Computed values

GaAl2As2Bi in I-4m2, #119, with the lattice vectors of GaAl2As2Sb / DFT (LDA) / theoretical bandgap 0.3 eV
CuHg2GaTe3S in P1, #1 / hybrid DFT (HSE06) / theoretical bandgap 0.6 eV
Sr2MgTeO6 in C2/m / OFR2 / theoretical bandgap 2.8 eV
Sn2HfTe6 in C2/m, #12 / rVV10 / theoretical bandgap 0.0 eV
KNaZn2Sb2 in P-3m1 / hybrid DFT (HSE06) / theoretical bandgap 1.5 eV
In2HfBr6 in C2/m, #12 / DFT-PBEsol / theoretical bandgap 2.4 eV
PNO in I2_12_12_1, #24 / hybrid DFT (HSE06) / theoretical bandgap 6.9 eV
WC-type MoN in P-6m2, #187, [11-20], [0001] shear strain component = +2.4% / DFT (r2SCAN) / theoretical bandgap 0.0 eV [measured: unstrained MoN (P63mc): band gap 0 eV (a metal, no gap)]
Sc4Bi3Te in Cmmm, #65 / DFT-PBEsol / theoretical bandgap 0.0 eV
Zr3InB4 in Pmmm, #47 / hybrid DFT (HSE06) / theoretical bandgap 0.0 eV
Hf4N in Cmmm, #65, with the lattice vectors of Ti4N / hybrid DFT (HSE06) / theoretical bandgap 0.0 eV
GaAl2BSb4 in P3m1, #156 / r2SCAN-L / theoretical bandgap 0.0 eV
GeSnS4 in I-4, #82 / DFT (r2SCAN) / theoretical bandgap 2.6 eV
CsKCaBrI3 in Imm2, on the lattice of CsRbCaBrI3 / TPSS / theoretical bandgap 4.1 eV
MgZnSn in P6_3mc, #186 / hybrid DFT (HSE06) / theoretical bandgap 0.0 eV
PtAu3 in Pmm2, #25 / HSE12s / theoretical bandgap 0.0 eV
Zn5SSe3Te in R3m, #160 / hybrid DFT (HSE06) / theoretical bandgap 1.3 eV
BaSrCa2Sb2O in I4mm, #107 / hybrid DFT (HSE06) / theoretical bandgap 1.2 eV
AgBiOTe in Cmme, #67, at 1.5 GPa / mTASK / theoretical bandgap 1.1 eV
Lu2IrNi3 in R-3m, #166 / PBEsol+DMFT / theoretical bandgap 0.0 eV
SnGeBi2Te5 in R3m, #160, uniaxial strain ε = +1.6% along [1-100] / DFT (LDA) / theoretical bandgap 0.3 eV
TaGeAs in I4mm, #107 / TM / theoretical bandgap 0.0 eV
CaAuSb in P6_3mc, #186 / revTPSS / theoretical bandgap 0.0 eV
BaGa2Si2 in P-3m1, #164, with the lattice vectors of BaAl2Si2 / hybrid DFT (HSE06) / theoretical bandgap 0.0 eV